{"formula": "ZrTi3Co2Ni2Ge4", "sg": "No. 6", "xc": "HISS", "volume [A^3/atom]": 13.8}
{"formula": "In5Sn2Bi4 intermetallic", "sg": "No. 10", "case": "neutral indium monovacancy (VIn) (site 2 of 3), 33-atom host supercell, chemical potentials taken from the elemental phases", "xc": "DFT (r2SCAN)", "remark": "doubtful: it includes the strain energy of another functional's geometry", "E_form [eV]": -0.23}
{"formula": "tin(IV) sulfide (SnS2)", "sg": "No. 166", "case": "scandium on the tin site (ScSn) (site 2 of 2), 1 out of 12", "xc": "DFT (r2SCAN)", "remark": "doubtful: the moment doesn't fit the electron count, so bands are partly filled on this k-mesh", "total spin magnetic moment of the cell [μB]": 0.858, "largest local spin magnetic moment μ_spin [μB]": 0.097}
{"formula": "Ba3SrNi2Bi2O12", "sg": "No. 115", "xc": "DFT (PBEsol)", "DOS within ~0.4 eV of EF [states/eV per atom]": 0.634, "ΔE_mix vs. Fm-3m Ba2NiBiO6 and Fm-3m Sr2NiBiO6 [meV/atom]": 0.727}
{"formula": "lanthanum platinum rhodium germanide (LaPtRhGe2)", "sg": "No. 129", "case": "(100)-oriented surface, 6.4 Å slab", "xc": "DFT (PBEsol)", "work function Φ [eV]": 4.04}
{"formula": "Pt3SnSeS7", "sg": "No. 8", "case": "neutral platinum monovacancy (VPt) (site 1 of 3), 24-atom host supercell, chemical potentials taken from the elemental phases", "xc": "rVV10", "remark": "doubtful: it relaxed to a cell whose proportions differ from the given one's by over 8%", "E_form [eV]": 3.49}
{"formula": "indium aluminum arsenide (In5AlAs6)", "sg": "No. 2", "xc": "DFT-LDA", "DOS within ~0.4 eV of EF [states/eV per atom]": 0.496}
{"formula": "yttrium indium oxide (Y4In2O)", "sg": "No. 11", "case": "phosphorus on the oxygen site (PO), 1 out of 4", "xc": "DFT (r2SCAN)", "DOS within ~0.4 eV of EF [states/eV per atom]": 0.604}
{"formula": "hafnium vanadium tungsten oxide (HfV2WO10)", "sg": "No. 75", "case": "titanium on the vanadium site (Ti(V)), 1 out of 4", "xc": "DFT (PBEsol)", "total spin magnetic moment of the cell [μB]": 1, "largest local spin magnetic moment μ_spin [μB]": 0.280}
{"formula": "ZrIrAs", "sg": "Imm2", "xc": "mBEEF", "DOS within ~0.2 eV of EF [states/eV per atom]": 0.343}
{"formula": "potassium mercury aluminum sulfide (KHg2AlS4)", "sg": "No. 23", "xc": "PET-OMAD-S (machine-learned potential)", "Voigt–Reuss–Hill shear modulus [GPa]": 12.12, "aggregate Young's modulus Y (VRH) [GPa]": 31.22, "VRH Poisson's ratio": 0.287, "polycrystalline longitudinal elastic wave velocity vl [km s⁻¹]": 2.879, "S-wave velocity of the polycrystalline material [km s⁻¹]": 1.572, "elastic Debye temperature θD [K]": 178.1}
{"formula": "CoPt2Ni3", "sg": "Cm", "case": "(010) surface, 5.3 Å film", "xc": "DFT (PBEsol)", "calculated band gap Eg [eV]": 0.00}
{"formula": "cobalt iridium fluoride (CoIrF6)", "sg": "No. 148", "case": "iron on the cobalt site (FeCo), 1 out of 4", "xc": "BEEF-vdW", "DOS within ~0.4 eV of EF [states/eV per atom]": 0.696, "spin polarization near the Fermi level [%]": -50.89, "total spin magnetic moment of the cell [μB]": 16.99, "largest local spin magnetic moment μ_spin [μB]": 3.999}
{"formula": "Pb2Sn2SeS3", "sg": "No. 8", "xc": "DFT (PBEsol)", "a-axis lattice constant [angstrom]": 7.184, "b lattice parameter [angstrom]": 4.153, "cell parameter along the c axis [angstrom]": 13.77, "ρ_calc [g/cm^3]": 6.788, "mean nearest-neighbour (NN) spacing [angstrom]": 2.909, "average distance from S to its 6 nearest neighbors [angstrom]": 2.916}
{"formula": "magnesium yttrium hafnium oxide (MgY2HfO6)", "sg": "No. 14", "xc": "DFT (PBEsol)", "remark": "without LO-TO splitting", "highest phonon wavenumber at q = 0 (without LO–TO splitting) [1/cm]": 685}
{"formula": "RbInPo", "sg": "No. 63", "case": "(001)-oriented surface, 11.0 Å slab", "xc": "DFT (r2SCAN)", "ionization potential [eV]": 3.48}
{"formula": "TiAl2 intermetallic", "sg": "No. 65", "xc": "v2-sregTM", "DOS within ~0.4 eV of EF [states/eV per atom]": 0.477}
{"formula": "Cr5Al", "sg": "P4/mmm", "case": "(110) surface, 8.1 Å film", "xc": "MACE-MPA-0 (machine-learned potential)", "E_surf [J/m²]": 2.52}
{"formula": "cesium potassium selenide (CsKSe5)", "sg": "No. 8", "case": "neutral selenium monovacancy (VSe) (site 2 of 3), 28-atom host supercell, chemical potentials taken from the elemental phases", "xc": "DFT (PBEsol)", "E_form [eV]": 0.72}
{"formula": "ZrCu3 intermetallic", "sg": "No. 194", "case": "(0001)-oriented surface, 8.4 Å slab", "xc": "r2SCAN+SOC", "remark": "doubtful: it includes the strain energy of another functional's geometry", "E_surf [J/m²]": 1.86}
{"formula": "LiYPo2", "sg": "R-3m", "xc": "DFT (PBEsol)", "wavenumber of the lowest-lying optical phonon at the Brillouin zone centre (negative if imaginary) [1/cm]": 68.99}
{"formula": "alpha-titanium", "sg": "No. 194", "case": "substitutional gallium dopant (GaTi), 1 out of 36", "xc": "DFT (PBEsol)", "substitution energy [eV]": -1.15}
{"formula": "gamma′-gallium(II) selenide", "xc": "r2SCAN+D3(BJ)", "volume [A^3/atom]": 24.6, "expt.": "GaSe (P63/mmc): volume 24.24 Å³/atom (diffraction)"}
{"formula": "CoPt3Ni3 intermetallic", "case": "(010) film, approximately 7 Å thick, indexed in the unit cell of the ordered structure", "xc": "hybrid DFT (HSE06)", "DOS within ~0.2 eV of EF [states/eV per atom]": 0.326, "spin polarization near the Fermi level [%]": -16.21, "largest local spin magnetic moment μ_spin [μB]": 2.403}
{"formula": "NbIr2Cu intermetallic", "sg": "No. 139", "case": "(100)-oriented surface, 5.9 Å slab", "xc": "hybrid DFT (HSE06)", "remark": "doubtful: it includes the strain energy of another functional's geometry", "E_surf [J/m²]": 3.02}
{"formula": "Nb15In intermetallic", "sg": "No. 221", "case": "neutral niobium monovacancy (VNb) (site 2 of 4), supercell of 32 atoms", "xc": "DFT (r2SCAN)", "DOS within ~0.4 eV of EF [states/eV per atom]": 1.047}
{"formula": "RuNi3Al4", "sg": "Cmmm", "case": "Pt substituting for Ru, 1 in 4", "xc": "DFT (PBEsol)", "substitution energy [eV]": -0.48}
{"formula": "MgY2CoO6", "sg": "R-3", "xc": "PBEsol+DMFT", "calculated band gap Eg [eV]": 0.71}
{"formula": "Ti2Ir2Co2ZnIn", "sg": "No. 115", "case": "magnesium on the zinc site (MgZn), 1 out of 4", "xc": "DFT (PBEsol)", "DOS within ~0.4 eV of EF [states/eV per atom]": 0.490, "spin polarization near the Fermi level [%]": 35.14, "total spin magnetic moment of the cell [μB]": 4.197, "largest local spin magnetic moment μ_spin [μB]": 0.634}
{"formula": "zinc-blende aluminum antimonide", "case": "germanium on the aluminum site (GeAl), 1 out of 27", "xc": "r2SCAN+rVV10", "remark": "doubtful", "total spin magnetic moment of the cell [μB]": 0.250, "largest local spin magnetic moment μ_spin [μB]": 0.030}
{"formula": "tantalum niobium carbide (TaNb2C3)", "sg": "No. 129", "xc": "DFT (r2SCAN)", "volume [A^3/atom]": 11.2}
{"formula": "Sr2Ca2Mg2P2BiSb", "sg": "No. 8", "xc": "SCAN", "remark": "doubtful: it includes the strain energy of another functional's geometry", "ΔE_mix vs. Cmc21 SrCaMgPSb and Cmc21 SrCaMgPBi [meV/atom]": 0.920}